First-principles data

Calculations on YZnSn (space group P63/mmc) (r2SCAN structure) with HSE06 yield a resistivity–mean free path product for transport along a, constant-λ approximation of 47.8 ×10⁻¹⁶ Ω m², a product of bulk resistivity and electron mean free path for current along c, with constant mean free path of 85.0 ×10⁻¹⁶ Ω m² and a resistivity × mean free path (constant MFP, based on direction-averaged conductivity) of 56.0 ×10⁻¹⁶ Ω m².
With RPBE on rescaled r²SCAN geometries, we obtain for N1 Ti1 (space group Fm-3m) a DOS_bulk(EF) of 0.440 states/(eV atom).
Calculations on F-43m GaAs containing 8.1×10²⁰ cm⁻³ of S_As defects (3.7% of As sites) (periodic array of neutral dopants, at the undoped r2SCAN lattice, no spin-orbit coupling) with r2SCAN (remark: not checked against measurements) yield a band velocity at EF normalised to the undoped value after correction for band folding by the dopant array of 0.90, a retained spectral weight (unfolded band, Fermi surface) of 83 %, a S-projected weight of the band at EF of 6.3 % and a host band weight on the substitution site before doping (at the Fermi surface) of 1.4 %.
With r²SCAN on HSE06 geometries, we obtain for substitutional Fe on the Hf site in m-HfO2 (charge +1, spin 5/2, about C1 symmetry, nucleus: O with 1 Fe at 1.80 Å and 2 Hf at 2.15 to 2.19 Å, 1.8 Å from the atom with the most spin) (remark: in a test radical the isotropic part was over 25% off the all-electron value) a Fermi contact hyperfine coupling a_iso of ¹⁷O of -8.24 MHz and an axial component of the ¹⁷O hyperfine tensor, (A∥ − A_iso)/2 of -4.43 MHz.
With HSE06 ΔSCF on r²SCAN geometries, we obtain for substitutional Nb on the Al site in corundum (Al2O3) (charge +2, atom: O with 1 Nb at 1.89 Å and 3 Al at 1.90 to 2.08 Å, 1.9 Å from the defect) (remark: such values missed their lab check) a binding-energy shift of the O 1s photoemission peak from its position in the defect-free material of 1.55 eV.
Calculations on substitutional Mg on the Ga site in As1 Ga1 (charge -1, no free-carrier scattering, 1e20 defects/cm³) with HSE06 (partly with r²SCAN force constants) + T-matrix and Boltzmann transport (remark: the same calculation in r2SCAN missed its lab check on dopants that give free carriers; the defect's scattering is probably a little low) yield a κph at T = 200 K of 48.3 W m⁻¹ K⁻¹, a κph at T = 400 K of 25.8 W m⁻¹ K⁻¹ and a κph at T = 600 K of 17.4 W m⁻¹ K⁻¹.
With DD-PBE0 on HSE06 geometries, we obtain for a Ni substitutional in Si (charge -1, spin 1/2, about Cs symmetry, nucleus: Si with 4 Si at 2.35 to 2.36 Å, 3.85 Å from the atom with the most spin, mean of 2 alike) (remark: not the lowest state that a search found; the ground state is unsure; the isotropic part lacks core polarization) a Fermi-contact hyperfine coupling a for silicon-29 of -26.0 MHz and an axial component b of the ²⁹Si hyperfine tensor (A∥ = a + 2b) of -3.83 MHz.
Calculations on a free-standing wire, 1.56 nm across and running along [111], of Al1 Ir1 (space group Pm-3m) (74 atoms per repeat, as Al37Ir37, 300 K, current along the wire) with PBEsol on rescaled r²SCAN geometries (remark: not checked against measurements; the k-mesh may miscount a channel) yield a ballistic Landauer conductance of 9.70 G₀, a ballistic conductance per unit area of 0.393 ×10¹⁵ S/m², a (G_bal/A)/(G_bal/A)_bulk of 1.21 and a CRTA conductivity divided by the bulk value at identical τ of 0.488.
Calculations on the reaction Si-F + HBr → Si-Br + HF of one molecule with one Si-F bond in FSG (SiOF) with 7 at.% F (modeled as Si36F8O68) (at one 1.58 Å bond picked as typical, with the attacked Si bonded to F at 1.58, O at 1.60, O at 1.62 and O at 1.62 Å, and the leaving F to 1 Si) with PBE0-D3(BJ) on r²SCAN+rVV10 geometries (remark: the same calculation in r2SCAN+rVV10 missed its lab check on reaction energies; the glass is a bond-switching model) yield an overall reaction energy from the separated molecule and glass to the reacted glass and gaseous by-product (negative if exothermic) of 0.68 eV.
Calculations on the reaction Ru(tmm)(CO)3 → Ru(tmm)(CO)2* + CO* (Ru(tmm)(CO)3 = tricarbonyl(trimethylenemethane)ruthenium) at a full inhibitor layer of hexanethiol (bound by HexSH → C6H13S* + ½ H2; 5.7 per nm²), less one molecule per cell, on pristine Ru(0001) (1.57 nm² cell, gas at 10 Pa) with transition-state theory on r²SCAN+rVV10 (remark: not checked against measurements; from a constrained structure, not a true saddle; the inhibitors move aside, over an unknown barrier; the top may be a constrained point on the way into the layer; with estimated vibrations) yield a log10(net TOF / s⁻¹) at 150 °C, without competing reactions of -6.3, a log10(net TOF / s⁻¹) at 250 °C, without competing reactions of -5.2 and a log10(net TOF / s⁻¹) at 350 °C, without competing reactions of -5.0.
With LAK, we obtain for klockmannite CuSe (r2SCAN structure) a specific Sharvin conductance, (0001) plane of 0.138 ×10¹⁵ S/m², a specific Sharvin conductance, (10-10) plane of 0.371 ×10¹⁵ S/m², a specific Sharvin conductance, (11-20) plane of 0.376 ×10¹⁵ S/m² and a specific Sharvin conductance, (10-11) plane of 0.365 ×10¹⁵ S/m².
Calculations on the reaction [C5H14NSi]* + Hf(NMe2)4 → NMe2* + [C5H14NSi]Hf(NMe2)3* (Hf(NMe2)4 = tetrakis(dimethylamido)hafnium) at a full inhibitor layer of (dimethylamino)trimethylsilane (bound by SiMe3(NMe2) → SiC5H14N* + ½ H2; 2.0 per nm²) on pristine Mo(110) (1.54 nm² cell) with rev-vdW-DF2//r²SCAN+rVV10 (remark: not checked against measurements) yield a transition-state energy relative to the separated reactants of 2.04 eV, a ΔE‡ (from the adsorbed state) of 2.54 eV and a ΔE, separated reactants → adsorbed products of 0.03 eV.
Calculations on interstitial H next to interstitial H in alpha-quartz SiO2 (space group P3221) (charge -1, spin 1/2, about C2 symmetry, nucleus: O with 2 Si at 1.60 to 1.61 Å, 2.4 Å from the atom with the most spin, mean of 2 alike) with r²SCAN on HSE06 geometries (remark: this charge is never the stable one; in a test radical the isotropic part was over 25% off the all-electron value) yield a Fermi contact hyperfine coupling a_iso of ¹⁷O of -11.8 MHz and an axial component of the ¹⁷O hyperfine tensor, (A∥ − A_iso)/2 of -1.58 MHz.
In the lab, HfC (Fm-3m) shows a = 4.64 Å (powder, X-ray diffraction). With PBEsol, we obtain for rock-salt HfC an a-axis lattice constant of 4.607 Å.
With r²SCAN with half a core hole, we obtain for an O atom (neighbours Zn at 1.83 Å (which has 3 O), In at 2.09 Å (5 O), In at 2.11 Å (6 O); 2.98 Å from the defect) at an O vacancy (charge +2; the missing O was bonded to 2 In and 2 Zn; nearest metals Zn at 1.9 Å, In at 2.2 Å, In at 2.3 Å, Zn at 2.5 Å and In at 3.6 Å) in amorphous multicomponent oxide with In, Ga and Zn cations in a mole ratio of 3:1:2 (remark: such values missed their lab check; a learned potential made the glass) an O K-edge NEXAFS onset shift referenced to the same atom without the defect of 0.17 eV and a shift in the center of gravity of the O K-edge absorption relative to the same atom without the defect of -0.05 eV.
Calculations on a polycrystalline C11b MoSi2 interconnect line with a 2 nm nonconducting liner (trench twice as deep as wide, 295 K, diffuse walls, grains as long as the conductor is wide) with PBEsol + a Boltzmann-Landauer line model (remark: not checked against measurements; some of the line model's inputs missed their lab checks; the grain boundaries' resistance may depend on the cell; the grain boundaries' resistance may not be converged) yield a R/L at 10 nm trench width of 45000 Ω/μm, a R/L at 15 nm trench width of 8900 Ω/μm, a R/L at 20 nm trench width of 3190 Ω/μm and a R/L at 50 nm trench width of 172 Ω/μm.